Computed values

| compound | symmetry | system | experimental value | functional | calculated electronic band gap [eV] |
|---|---|---|---|---|---|
| Sn2GaIn6 | No. 12 | (100) surface, d_slab = 12.4 Å | - | BEEF-vdW | 0.0 |
| W4C3 | No. 166 | - | - | TM | 0.0 |
| Co4AlNiPt4 | No. 65 | - | - | r2SCAN+rVV10 | 0.0 |
| NiFe2Mn | No. 166 | - | - | r²SCAN | 0.0 |
| Ca6SeTe5 | No. 12 | - | - | HSE06 | 2.4 |
| In5GaP4As2 | Cm | - | - | HSE06 | 1.1 |
| HgPdTl2Cl6 | No. 12 | (010) surface, d_slab = 10.2 Å | - | r²SCAN | 1.6 |
| YPt2Pd3 | R-3m | - | - | vdW-DF3-opt1 | 0.0 |
| sodium hydrosulfide | No. 160 | (11-20) surface, d_slab = 15.5 Å | - | HSE06 | 4.2 |
| SnMgGe2O6 | No. 15 | (001) surface, d_slab = 5.4 Å | - | HSE06 | 4.6 |
| Zn2SrGe2 | No. 129 | - | Zn2SrGe2 (I4/mmm): band gap = 0 eV (metallic, no gap) | HSE06 | 0.0 |
| LuCl2Br | No. 12 | - | - | Hartree-Fock | 12.7 |
| SrZnSn2 | P21/m | (010) surface, 9.0 Å film | - | HSE06 | 0.0 |
| Mo4V | No. 12 | (001) surface, d_slab = 8.0 Å | - | HSE06 | 0.0 |
| BiCoLa4Sb | No. 38 | - | - | HSE06 | 0.0 |
| Bi3Sr4Ba2O2 | No. 139 | (100) surface, d_slab = 7.6 Å | - | HSEsol | 0.0 |
| ZnCuTi4 | No. 123 | (110) surface, d_slab = 4.1 Å | - | HSE06 | 0.0 |
| ordered SnSe0.875S0.125 | No. 1 | - | - | HSE06 | 1.0 |
| CuPt2 | No. 139 | - | - | HSE06 | 0.0 |
| ordered Mg0.5Hg0.5S | No. 166 | - | - | HSE06 | 2.6 |
| SnInSr2 | No. 225 | (110) surface, d_slab = 5.6 Å | - | HSE06 | 0.0 |
| MoNbTi | No. 156 | (11-20) surface, d_slab = 11.2 Å | - | PBEsol | 0.0 |
| dicalcium cuprate | No. 71 | (100) surface, d_slab = 4.8 Å | bulk Ca2CuO3 (Immm): band gap = 1.7 eV (electron spectroscopy) | LDA | 0.0 |
| Pb4CdSeS2Te2 | C2/m | - | - | HSE12 | 1.2 |
| CaZnSO | Pmm2 | - | CaZnSO (P63mc): optical gap = 4.5 eV (the peak of the host exciton's band, not its onset, at 10 K, by luminescence excitation spectroscopy, on a powder) | optB88-vdW+U | 2.1 |
| Mn2Bi3 | R-3c | (0001) surface, 8.7 Å film | - | HSE12 | 0.0 |
| Ru2Rh3Pt4 | C2/m | (001) surface, 11.6 Å film | - | PBEsol | 0.0 |
| Ta6Nb | R-3 | - | - | vdW-DF | 0.0 |
| Cu4BaAs2 | No. 166 | - | - | r²SCAN | 0.0 |
| CuV2F12 | P-1 | sheet, 2 layers | - | HSE06+D3(BJ) | 3.6 |
| magnesium orthovanadate | No. 166 | - | Mg3V2O8 (Cmce): optical gap = 3.85 eV (fundamental absorption boundary, optical absorption) | HSE06 | 4.7 |
| GaTaSc | No. 129 | (100) surface, d_slab = 9.7 Å | - | PBEsol | 0.0 |